Computed values

Task: estimate the r²SCAN result for Rb3CsH4 (Pm-3m, #221).
Answer: E_form -0.25 eV/atom

Task: estimate the PET-OMAD-S (machine-learned potential) result for In4P3Bi (I-42m).
Answer: C44 33.29 GPa, Hill-averaged Poisson ratio 0.295, longitudinal wave speed c_L in a polycrystal 3.909 km/s, transverse wave speed c_T in a polycrystalline solid 2.107 km/s and θ_D from the mean sound velocity 230.6 K

Task: estimate the LDA result for ZnCdSeTe (P3m1, #156).
Answer: calculated E_gap 0.00 eV

Q: What does PBEsol give for elemental silicon-II (remark: without LO-TO splitting)?
A: The highest optical phonon frequency at Γ is 328 1/cm.
In experiments on Si (diamond cubic, Fd-3m), the highest zone-centre phonon is 520 cm⁻¹ (single crystal, micro-Raman).

Q: What does PBE+D3 give for B2NP (Amm2, #38) (uniaxial [100] strain of -1.5%)?
A: The calculated E_gap is 0.29 eV.

Task: estimate the PBE result for rock-salt yttrium(III) nitride.
Answer: calculated minimum direct band gap 0.613 eV
In experiments on it, the smallest direct gap is 1.45 eV (powder, optical absorption edge).

Task: estimate the PBEsol result for B2 cobalt monoaluminide.
Answer: K_0 194 GPa
As measured, it has a bulk modulus of 162 GPa.

Q: What does PBEsol give for SnCdS2 (R3m, #160) (remark: without LO-TO splitting)?
A: The highest optical phonon frequency at Γ is 279 1/cm.